DFT results

## hexagonal GaInZn₄O₇ (P6₃/mmc), (0001) in-plane biaxial strain of +2.4%
BEEF-vdW results
volume: 12.8 Å3/atom

## Ti2Te5S (Pm)
rVV10 results
E_f: -0.53 eV/atom

## orthorhombic NiPtIrTi (Pmmm)
PET-OMat-S (machine-learned potential) results
volume: 13.9 Å3/atom

## MgLu3O (Pm-3m)
PET-OMAD-S (machine-learned potential) results
remark: without LO-TO splitting
highest phonon wavenumber at q = 0 (without LO–TO splitting): 359 cm⁻¹

## cubic Cu₃Pt (Pm3̄m), at 3 GPa
LDA results
remark: without LO-TO splitting
highest phonon wavenumber at q = 0 (without LO–TO splitting): 255 cm⁻¹

## cubic NiCu₃ (Pm3̄m), at the lattice parameters of Cu₃Al
LDA results
calculated band-gap energy: 0.00 eV
experiment: unstrained Cu0.75Ni0.25 (alloy, Fm-3m): band gap = 0 eV (metallic, no gap)

## rhombohedral CdB₂PbO₆ (R3̄), biaxially strained by +2.4% in the (101̄0) plane, cell otherwise fixed
PBEsol results
remark: without LO-TO splitting
highest phonon wavenumber at q = 0 (without LO–TO splitting): 1181 cm⁻¹

## rhombohedral Zn₃CaO₄ (R3̄m)
MACE-MPA-0+D3(BJ) (machine-learned potential) results
remark: without LO-TO splitting
highest phonon wavenumber at q = 0 (without LO–TO splitting): 536 cm⁻¹

## CdHg2Zn2Se5 (I-4m2)
LDA results
E_f: -0.44 eV/atom

## tetragonal InLi₂Cl₃ (P4̄m2), at 4 GPa
BEEF-vdW results
volume: 21.1 Å3/atom

## orthorhombic PdSr₂O₄ (Cmmm)
r²SCAN+D3(BJ) results
E_f: -2.00 eV/atom

## monoclinic Zn₂MgCl₆ (C2/m)
r²SCAN+D3(BJ) results
E_f: -1.66 eV/atom

## rhombohedral ordered Mg₀.₂Cd₀.₄Zn₀.₄O (R3m), (101̄0) in-plane biaxial strain of +2%
r2SCAN results
remark: without LO-TO splitting
highest phonon wavenumber at q = 0 (without LO–TO splitting): 611 cm⁻¹

## tetragonal AlB₂N₂P (I4̄m2), at 5 GPa
LDA results
volume: 8.9 Å3/atom

## trigonal Sn₂As₂Te₅ (P3̄m1), biaxially strained by +2% in the (0001) plane, cell otherwise fixed
rVV10 results
calculated lowest direct band-gap energy E_dir: 0.186 eV

## cubic Si (Ia3̄), at 4 GPa
SG4 results
volume: 17.0 Å3/atom
experiment: Si (Ia-3) at ambient pressure: volume = 18.26 Å³/atom (diffraction)

## tetragonal PbHfO₄ (I4̄m2)
PBEsol results
volume: 15.0 Å3/atom

## NbPtSi2 (P4/nmm), on the lattice of NbNiSi2
HSE06 results
density of states N(E) averaged over approximately E_F ± 0.2 eV: 0.365 states/eV per atom

## W3RuCN (C2)
HSE06 results
volume: 12.1 Å3/atom

## rhombohedral BiLa₂As (R3̄m)
PET-OMAD-S (machine-learned potential) results
C44: 35.51 GPa
ν (Hill average): 0.362
longitudinal wave velocity of the polycrystalline aggregate: 3.171 km/s
speed of sound (shear waves, polycrystal): 1.475 km/s
θ_D^el: 155.3 K

## monoclinic Ga₆Co₃RuFe₂ (C2/m)
PBEsol results
remark: doubtful: two programs disagree under PBEsol
spin polarisation in the vicinity of the Fermi level: -7.08 %

## tetragonal ordered Ta₀.₅Nb₀.₅CoGe (P4̄m2)
PBEsol+DMFT results
maximum long-time d-shell magnetic moment in the paramagnetic phase: 0.037 μB
maximum instantaneous local moment of a d shell: 1.716 μB

## cubic NiCr₄AgS₈ (F4̄3m)
r2SCAN results
remark: doubtful
density of states N(E) averaged over approximately E_F ± 0.4 eV: 0.314 states/eV per atom
spin polarisation in the vicinity of the Fermi level: 74.55 %
Voigt–Reuss–Hill shear modulus: 34.63 GPa
Hill-averaged Young's modulus: 92.11 GPa
C11: 125.5 GPa
C12: 72.81 GPa

## tetragonal AlGaScN₃ (I4mm)
HSE06 results
calculated band-gap energy: 1.97 eV